| Compound | Space group | Case | Functional | Remark | Result | observed |
|---|---|---|---|---|---|---|
| LuH2Br | R-3m | 2D sheet, 1-layer | rVV10 | - | cleavage energy 0.32 J/m² | - |
| (110)-oriented Zr5Se4 surface | I4/m | thickness t = 14.6 Å | PET-OMat-S (machine-learned potential) | - | surface energy 0.50 J/m² | - |
| TiP2O6F2 | P-3 | - | rVV10 | - | elastic constant C33 27.67 GPa; elastic constant C44 20.41 GPa; Poisson's ratio (Hill average) 0.165 | - |
| Pd2Ni | I4/mmm | (100) surface, 4.1 Å film | HSEsol | - | net moment 0.60 μB per atom | - |
| Rh4Pt | I4/m | (101) surface, 9.7 Å film | r2SCAN+SOC | - | density of states within about 0.2 eV of the Fermi level 1.492 states/eV per atom | - |
| MgYNi2Si2 | P-3m1 | (11-20) surface, 4.0 Å film | DFT (LDA) | - | density of states within about 0.2 eV of the Fermi level 0.802 states/eV per atom | - |
| (100)-oriented Ba3Ge4 surface | Immm | thickness t = 4.2 Å | DFT-PBEsol | - | calculated band gap 0.00 eV | - |
| (001)-oriented Ti5Co6Zn surface | Immm | thickness t = 12.4 Å | DFT-PBEsol | - | density of states within about 0.2 eV of the Fermi level 0.734 states/eV per atom; largest spin moment on one atom 0.000 μB | - |
| Mg2ScPd | Cmcm | Ti substituting for Sc, 1 in 6 | optB86b-vdW | doubtful: it includes the strain energy of another functional's geometry | substitution energy 1.17 eV | - |
| D022 MoNi3 | I4/mmm | neutral Mo on the Ni site (Mo_Ni) (site 1 of 2), 36-atom host supercell, Mo-rich regime | DFT-PBEsol | - | defect formation energy 0.70 eV | - |
| Hf2Zr4Si3 | Amm2 | - | DFT (r2SCAN) | - | volume 19.5 Å³ per atom | - |
| Ba2Sr7 | P-3m1 | neutral vacancy on the Sr sublattice (V_Sr) (next to 3 Ba and 5 Sr), 36-atom host supercell, Ba-rich regime | DFT (r2SCAN) | - | defect formation energy 0.94 eV | - |
| Ir3Ga2Al | P4/mmm | - | HSEsol | - | calculated band gap 0.00 eV | - |
| CoFe3PtNi3 | Cm | - | DFT (r2SCAN) | - | net moment 1.64 μB per atom | - |
| MnFePd3Ni3 | P4mm | Cu dopant on a Mn site (Cu_Mn), on 1 of 4 sublattice sites | PET-OMat-S (machine-learned potential) | - | substitution energy 0.58 eV | - |
| (110)-oriented ZrAg4 surface | I4/m | thickness t = 18.5 Å | DFT (LDA) | - | work function 4.81 eV | - |
| InGaN2 | Cm | Zn dopant on an In site (Zn_In) (site 2 of 4), on 1 of 8 sublattice sites | DFT-PBEsol | - | calculated widest gap near the Fermi level 0.493 eV; calculated gap between filled and empty levels 0.000 eV | In0.5Ga0.5N (alloy, wurtzite, P63mc): band gap = 1.75 eV (film, 295 K, optical absorption) |
| (010)-oriented Sc3RhGaAl2Sn2 surface | Amm2 | thickness t = 6.0 Å | r2SCAN+rVV10 | - | surface energy 1.30 J/m² | - |
| silver aluminium oxide | - | (100) surface slab, roughly 11 Å in thickness, outermost Ag sites occupied by Au | HSE12+SOC | - | calculated smallest direct gap 3.507 eV | - |
| Cs2Ag2ZrS3Se | P1 | - | B1WC | - | calculated widest gap near the Fermi level 2.959 eV; calculated gap between filled and empty levels 2.959 eV | - |
| MgCrF6 | R-3 | In dopant on a Cr site (In_Cr), on 1 of 4 sublattice sites | r2SCAN+rVV10 | - | net spin moment of the cell 5 μB; largest spin moment on one atom 1.497 μB | - |
| dilithium cuprate | C2/m | Ni dopant on a Li site (Ni_Li), on 1 of 12 sublattice sites | hybrid DFT (HSE06) | doubtful: it includes the strain energy of another functional's geometry | substitution energy 2.94 eV | - |
| WMo2VSe8 | Pmm2 | neutral Mo interstitial, 24-atom cell | DFT (LDA) | doubtful: the cells may differ in a second way, such as a distortion that only some of them made, so their differences needn't come from the stated change | density of states within about 0.4 eV of the Fermi level 0.263 states/eV per atom | - |
| (111)-oriented cubic YSn3 surface | - | thickness t = 8.0 Å | DFT-PBEsol | - | work function 3.94 eV | - |
| CaCu2Zn2 | I4/mmm | - | SevenNet-0 (machine-learned potential) | - | volume 17.9 Å³ per atom | - |
| RuGa2Al6 | P31m | neutral Ru on the Al site (Ru_Al) (13-fold site), calculated in a cell of 27 atoms | r2SCAN-L | - | density of states within about 0.4 eV of the Fermi level 0.356 states/eV per atom | - |
| Ba2Au5Ga | - | (100) surface slab, film thickness ~10 Å, plane indexed on the ordered lattice, Ag replacing the outermost Au atoms | TM | - | work function 3.53 eV | - |
| CaPtGe | P31m | Sn dopant on a Ge site (Sn_Ge), on 1 of 9 sublattice sites | r2SCAN+SOC | - | density of states within about 0.4 eV of the Fermi level 0.405 states/eV per atom | - |
| Ba2CaMg3 | P4/mmm | Sr dopant on a Ca site (Sr_Ca), on 1 of 4 sublattice sites | r2SCAN+SOC | - | density of states within about 0.4 eV of the Fermi level 0.906 states/eV per atom | - |
| (110)-oriented RbK2P surface | Fm-3m | thickness t = 8.4 Å | PET-MAD-S 1.6 (machine-learned potential) | - | surface energy 0.34 J/m² | - |
| TaTiCo5Ru | Pmm2 | - | r2SCAN+rVV10 | doubtful: it includes the strain energy of another functional's geometry | energy of mixing from TaTiCo6 and TaTiRu6 in the Pmm2 structure 108.3 meV/atom | - |
| (100)-oriented Sc4SbTe3 surface | I4/mmm | thickness t = 11.6 Å | hybrid DFT (HSE06) | - | density of states within about 0.2 eV of the Fermi level 0.498 states/eV per atom | - |